MgCuSTe [P4/mmm] was studied in r2SCAN, where its mean density of states in a window of roughly ±0.2 eV centred on EF equals 0.413 states/eV per atom and its mean Fermi velocity ⟨vF⟩ equals 4.854 10⁵ m/s.

C11H8BrN3O [P-1, triclinic] (pressure: 4 GPa) was studied in HSE06+D3, where its mean atomic volume equals 9 A^3/atom. Experiment gives C11H8BrN3O (P-1) at ambient pressure a volume of 10.68 Å³/atom (120 K, diffraction).

Within sX-LDA, SrFeBi2O6 [R3, rhombohedral] (parallel spin alignment) is found to have a calculated electronic band gap of 0.3 eV.

Within HSE06, V7Ge [Pm-3, cubic] is found to have a calculated electronic band gap of 0.0 eV.

Within OFR2, Ir2Rh3Ag [P3m1, trigonal] is found to have a mean atomic volume of 14 A^3/atom.

Within MACE-MPA-0 (machine-learned potential), ZrAg2Ga [Fm-3m, cubic] is found to have a shear modulus (VRH average) of 23.22 GPa, a Hill-averaged Young's modulus of 65.32 GPa, a second-order elastic constant C11 of 127.7 GPa, a second-order elastic constant C12 of 111.0 GPa, a second-order elastic constant C44 of 44.66 GPa and a Hill-averaged Poisson ratio of 0.407.

TeSe [P1] (-1% uniaxial strain along [100]) was studied in revPBE0 (remark: doubtful: the step to a band edge, which was taken from another method's bands, may not hold here), where its calculated electronic band gap equals 1.8 eV. In the lab, unstrained Se0.5Te0.5 (alloy, P3121) shows an optical gap of 0.75 eV (approximate, nominal composition, optical absorption).

Within PBEsol, TiCu6Al5 [Cmmm, orthorhombic] is found to have a mean atomic volume of 13 A^3/atom.

Within SOGGA, KBaAs [F-43m] is found to have an effective mass of electrons of 0.23 m_e.

Within r2SCAN, wolframite-type NiMoO4 is found to have a calculated electronic band gap of 1.3 eV. Experiment gives NiMoO4 (P2/c) a band gap of 1.7 eV (polycrystal, 295 K, optical reflectance edge).

Within r2SCAN, Ta2Ru5Co [P4/mmm] (-1.5% biaxial strain in the (100) plane) is found to have a mean atomic volume of 14 A^3/atom.

Within SevenNet-l3i5 (machine-learned potential), TiRh2Al5 [Cm] is found to have an E_f of -0.6 eV per atom.

Within HSE06+D3, gamma-nitrogen (N) (pressure: 4 GPa) (remark: doubtful: two programs disagree under rVV10) is found to have a lattice constant a of 3.536 Å, a minimum first-shell distance around N of 1.100 Å, a longest N bond length in the first coordination shell of 1.100 Å and a volume change of -29.43 %.

Within SevenNet-0+D3(BJ) (machine-learned potential), BeCdSnO4 [I-4, tetragonal] (remark: without LO-TO splitting) is found to have a top zone-centre optical mode of 731 cm⁻¹.

Ag7Zn3 [C2/m] (-3% biaxial strain in the (001) plane, other dimensions held) was studied in HSE06, where its calculated electronic band gap equals 0.0 eV.

Cu2MnCl4 [I-4, tetragonal] was studied in PET-OMat-S (machine-learned potential), where its incompressibility equals 21 GPa.